First-principles data

Crystal & Space group & System & Method & Result & experimental value \\
\hline
Au2Cu3Zn3 & Pmmm & periodic 1/1 multilayer & r2SCAN & density of states N(E) averaged over approximately E_F ± 0.4 eV 0.278 states/eV per atom & - \\
Hf2Zr2C2SeS & P-6m2 & 3 + 3 superlattice & N12 & volume per atom 14.9 Å^3/atom & - \\
NbW3 & Immm & - & PET-OMat-S (machine-learned potential) & volume per atom 16.6 Å^3/atom & - \\
CdTe (cadmium telluride) & P63/mmc & - & PET-OMat-S (machine-learned potential) & volume per atom 29.3 Å^3/atom & CdTe (F-43m): volume = 34.01 Å³/atom (diffraction) \\
Hf2CTe & R3m & - & HSE03 & volume per atom 17.4 Å^3/atom & - \\
Bi2O3 (bismuth(III) oxide) & P-3m1 & - & evGW@r2SCAN & theoretical band gap E_g 1.85 eV & Bi2O3 (P21/c): band gap = 2.9 eV \\
Co4MgZr & F-43m & - & PBEsol & ΔE_f -0.24 eV/atom & - \\
CoNiPt4 & P4/mmm & periodic 1/1 multilayer & EAM (force field) & polycrystalline shear modulus in the Voigt-Reuss-Hill approximation 68.33 GPa; Young's modulus E in the Hill approximation 187.5 GPa; Poisson's ratio ν_H in the Hill approximation 0.372; speed of sound (longitudinal, polycrystalline) 4.270 km s⁻¹; transverse elastic wave velocity in the polycrystal 1.928 km s⁻¹; elastic Debye temperature θ_D 271.7 K & - \\
CoIrLiSi & F-43m & periodic 1/1 multilayer & RPA@r2SCAN & ΔE_f -0.48 eV/atom & - \\
Ag2SnAsP & P2/m & 1 + 1 superlattice & SevenNet-0 (machine-learned potential) & volume per atom 21.7 Å^3/atom & - \\
CN2Zr6 & P-31m & - & HSE06 & volume per atom 16.6 Å^3/atom & - \\
HfS2 (hafnium disulphide) & P63/mmc & - & LDA & density of states N(E) averaged over approximately E_F ± 0.4 eV 0.271 states/eV per atom & - \\